Computed values

- zinc aluminate (Cmcm): r²SCAN atomic volume 8.6 Å³/atom [measured: ZnAl2O4 (Fd-3m): volume 9.44 Å³/atom (diffraction)]
- W3Ti2Ta3 (Immm): PBEsol density of states within about 0.2 eV of the Fermi energy 1.081 states/eV per atom
- IrCsS2 (P6_3/mmc): r²SCAN bulk elastic modulus 76 GPa
- AlGa2P3 (Cm): LDA (remark: doubtful) electron band mass 0.32 m_0